Calculated properties

- scandium indium zirconium selenide (Sc<sub>3</sub>In<sub>3</sub>ZrSe<sub>8</sub>) [R-3m]: r2SCAN meta-GGA calculated density 4.979 g/cm3, average distance from each atom to its closest neighbor 2.810 Å, length of lattice vector a 7.772 Å, c 22.99 Å, ⟨d<sub>NN</sub>⟩ (Zr site, 6-fold coordination) 2.713 Å
- Au<sub>3</sub>GeS<sub>4</sub> [I-42m]: HSE06 hybrid DFT heat of formation 0.00 eV atom⁻¹
- KNa<sub>4</sub>CuO<sub>2</sub>Se [P4/mmm], -3% strain applied along the [001] axis: r²SCAN+rVV10 atomic volume 20.0 Å3/atom
- cesium sodium indium hydride (Cs<sub>2</sub>NaInH<sub>6</sub>) [Fm-3m], P = 1.5 GPa: OFR2 atomic volume 15.8 Å3/atom
- pyrochlore yttrium hafnate [Fd-3m]: HSE06 hybrid DFT calculated minimum direct band gap 4.799 eV
- Hg<sub>5</sub>S<sub>4</sub>Te [I-4m2]: r2SCAN meta-GGA atomic volume 27.8 Å3/atom
- LaY2In [P4/mmm]: DFT (PBEsol) atomic volume 29.0 Å3/atom
- tantalum niobium carbide (TaNb<sub>2</sub>C<sub>2</sub>) [R-3m]: MACE-MPA-0 (machine-learned potential) atomic volume 12.8 Å3/atom
- K<sub>2</sub>SeCl<sub>4</sub> [I4/mmm]: HSE06 hybrid DFT heat of formation -1.31 eV atom⁻¹
- layered perovskite strontium orthotitanate, +3.6% shear deformation between [110] and [001]: DFT (PBEsol) (remark: without LO-TO splitting) ω<sub>max</sub>(Γ) 558 cm^-1 [measured: unstrained Sr2TiO4 (I4/mmm): highest zone-centre phonon 578 cm⁻¹ (powder, Raman)]
- K<sub>4</sub>H<sub>2</sub>ClBr [P2/m], P = 8 GPa: DFT (PBEsol) static k value 4.7
- HgScOSe [C2/m]: WC electron effective mass 0.76 m0